DFT results

| formula | symmetry | case | method | remark | result | lab value |
|---|---|---|---|---|---|---|
| AlZnRh₂ | P4/mmm | - | DFT (r2SCAN) | - | V/N 13 Å³/atom | - |
| TiPb₃O₆ | Cmc2₁ | - | r²SCAN+rVV10 | - | density ρ 8.36 g/cm³; decomposition energy ΔEd (compound minus competing phases) 113 meV atom⁻¹; crystal binding energy relative to isolated atoms 4.90 eV/atom | - |
| NiVTa(113) | Amm2 | nonmagnetic calculation | DFT (r2SCAN) | - | specific surface energy 2.9 J/m2 | - |
| HfCeO₄ | C2/c | - | DFT (r2SCAN) | - | bulk modulus B0 152 GPa | - |
| InZr₃N(010) | Cmcm | - | DFT (LDA) | - | work function 4.1 eV | - |
| Al₂GaAg | R3̄m | - | DFT (r2SCAN) | - | bulk modulus B0 87 GPa | - |
| ReTi₂B₂(201) | P4/mbm | - | DFT (r2SCAN) | on (201), next to Re and Ti | adsorption energy ΔE_ads of H₂O dissociated into neighboring fragments, calculated with r2SCAN -3.59 eV | - |
| SrGeO₃ (strontium metagermanate) | Pm3̄m | - | DFT (r2SCAN) | - | density ρ 6.29 g/cm³; decomposition energy ΔEd (compound minus competing phases) 84 meV atom⁻¹; crystal binding energy relative to isolated atoms 5.28 eV/atom | SrGeO3 (triclinic, P-1): density 4.47 g/cm³ (direct density measurement) |
| In₂K₂Te₃ | C2/m | - | r²SCAN+rVV10, harmonic | - | lowest zone-center optical phonon frequency from r2SCAN (imaginary modes shown as negative) 43 cm-1; maximum Γ-point phonon frequency ω_max (r²SCAN, no non-analytic term correction) 196 cm-1; softest cell-doubling zone-boundary phonon in r2SCAN (imaginary frequencies given as negative) 24 cm-1; softest unstable phonon frequency calculated with the r2SCAN functional (negative, or 0 if there is none) 0 cm-1; phonon cutoff frequency from r2SCAN 196 cm-1; mean vibrational frequency from the r²SCAN functional 99 cm-1 | - |
| Sn₈Be₁₆RuGe₇As₃₂ | P4̄ | - | DFT (r2SCAN) | - | V/N 21 Å³/atom | - |
| Al₆PtLu₁₇O₃₆ | P1 | - | DFT (r2SCAN) | - | ΔEf -3.5 eV/atom | - |
| Ni₃CoSi₈ | Pm3̄m | nonmagnetic calculation | DFT (r2SCAN) | - | calculated VBM–CBM gap 0.0 eV | - |
| NbZr₂C₃(010) | Pnma | - | the study of adsorption in HSE06 (starting from r²SCAN's structures) | - | H adsorption energy (HSE06) -0.36 eV; N adsorption energy (HSE06) -0.07 eV; HSE06 adsorption energy of H relative to that of N -0.291 eV | - |
| Cd₄TeSe₃ | I4̄2m | - | r²SCAN with spin-orbit coupling | - | valence-band-edge valley splitting calculated with r²SCAN 0.000 meV | - |
| Ni₃ScGe₂(101̄4) | P6₃/mmc | nonmagnetic calculation | DFT (r2SCAN) | - | specific surface energy 1.5 J/m2 | - |
| ReB2-type manganese diboride | - | - | DFT (r2SCAN) | - | bulk modulus B0 261 GPa | MnB2 (P6/mmm): bulk modulus 169.9 GPa (powder, X-ray diffraction in a diamond anvil cell) |